crystal, space group, case, method, result, lab value
GaIn3AlN5, R3m, -, PET-OMAD-S (machine-learned potential), volume 13.6 Å³/atom, -
C6H6N2OS2, P21, -, r2SCAN+D3(BJ), longest distance from H to its first shell of neighbours 1.084 Å, -
SrPtTl6, P4/mmm, -, DFT (PBEsol), volume 28.5 Å³/atom, -
La2O3, Pnma, ε_biax = +0.5% in the (100) plane, r2SCAN meta-GGA, volume 15.9 Å³/atom, unstrained La2O3 (Ia-3): volume 18.62 Å³/atom (diffraction)